DFT results

With r2SCAN meta-GGA, we obtain for the hexagonal Al3Lu (0001) surface (P63/mmc) (6.9 Å film) a work function φ of 3.83 eV. With DFT-LDA, we obtain for the monoclinic O3ScY (100) surface (C2/m) (11.6 Å film) an electron affinity (EA) of 2.51 eV. With PBE+D3(BJ), we obtain for monoclinic Hf3S8Zr (P2/m) a theoretical energy gap of 0.78 eV. Calculations on monoclinic HfPtS2Se2 (Pm) with rev-vdW-DF2 yield a formation enthalpy of -0.92 eV atom⁻¹. With r2SCAN meta-GGA, we obtain for a neutral Nb-on-Ta antisite (site 2 of 2) in Ta4NbN5 (P-6m2) (40-atom cell) (remark: doubtful: the average over energy may be far from the value at the Fermi level itself, and can even change the other way) a density of electronic states g(E) within roughly 0.4 eV on either side of the Fermi level of 0.049 states/eV per atom. With PET-OMat-S+D3(BJ) (machine-learned potential), we obtain for cubic In4PSb3 (P-43m) a formation enthalpy of -0.04 eV atom⁻¹. With r2SCAN meta-GGA, we obtain for the tetragonal CMo2NTa2 (100) surface (I-4m2) (4.3 Å film) a specific surface energy of 2.14 J/m2. With r2SCAN meta-GGA, we obtain for Mo replacing W (Mo_{W}) (site 2 of 3) in trigonal Al2C2TiW3 (P3m1) (1 in 12) a density of electronic states g(E) within roughly 0.4 eV on either side of the Fermi level of 0.425 states/eV per atom. Calculations on In substituting for Ga (site 1 of 3) in Ga6P3Sb2As (P1) (1 in 18) with DFT (PBE) yield a substitution energy of 0.40 eV. With DFT-LDA, we obtain for Al2GaNb3N8 (Pm) a hole conductivity effective mass (directional harmonic mean) of 1.296 m_e and an energy of mixing ΔE_mix (reference states: Ga3Nb3N8 and Al3Nb3N8, both in space group P-6) of 0.013 meV/atom. Calculations on Ba3Zn3AsPTeO14 (P3) with MACE-MPA-0 (machine-learned potential) yield a polycrystalline transverse sound velocity of 2.488 km s⁻¹ and a Debye temperature (elastic) of 333.6 K. Calculations on the trigonal C3Hf2Zr (10-10) surface (P-3m1) (5.7 Å film) with PET-OMat-S (machine-learned potential) yield a specific surface energy of 3.48 J/m2. With DFT (PBEsol), we obtain for hexagonal GdNi5 (P6/mmm) a cell length a of 4.825 Å, a lattice parameter c of 3.901 Å, a volumetric mass density of 9.517 g/cm3, a mean distance to the closest neighbouring atom of 2.461 Å and a mean bond length at the Ni site for 6-fold coordination of 2.400 Å. In the lab, GdNi5 (P6/mmm) shows a = 4.909, c = 3.965 Å (diffraction) and a density of 9.07 g/cm³ (CaCu5 type, X-ray density from lattice constants). With DFT (PBE), we obtain for the (110) surface of WP2 (C2/m) (11.6 Å film) a work function φ of 4.87 eV. Calculations on monoclinic CGeSi6 (Pm) with DFT (PBE) (remark: doubtful: it includes the strain energy of another functional's geometry) yield an energy of mixing ΔE_mix (reference states: GeSi3 and CSi3, both in space group R3m) of 49.87 meV/atom. With PET-OMAD-S (machine-learned potential), we obtain for the (100) surface of Pt3Ge2 (Cmcm) (3.5 Å film) a specific surface energy of 0.98 J/m2.